(10-2)-oriented monoclinic Ta6W3Ru surface [P2_1/m] | r2SCAN | adsorption energy of intact H2O (r²SCAN) -0.87 eV
orthorhombic TiPtSi [Pnma] | BEEF-vdW | atomic volume 15 A^3/atom
tetragonal ZnIn2PbP4 [I-42m] | r2SCAN | ionisation energy of a hydrogen-like donor 2.1 meV | aB* of a hydrogen-like donor 213.0 Å | effective static dielectric constant seen by a point charge 16.3
trirutile ZnSb2O6 | r²SCAN+rVV10 | calculated energy gap 1.7 eV [observed: band gap 3.35 eV (powder, UV-vis diffuse reflectance)]
tetragonal Ba7Sb3O2 [I4/mmm] | r2SCAN | bulk elastic modulus 38 GPa
monoclinic LaAu3Ge2 [C2/m] | r2SCAN | atomic volume 21 A^3/atom
Er2InTe [Cmcm] | r2SCAN (remark: 4f moments left out) | net spin moment 0.0 μB/atom
tetragonal Pb3Ti2O7 [I4/mmm] | r²SCAN+rVV10 | ρ 8.72 g cm⁻³ | energy relative to competing phases 56 meV per atom | cohesive energy Ec 5.58 eV/atom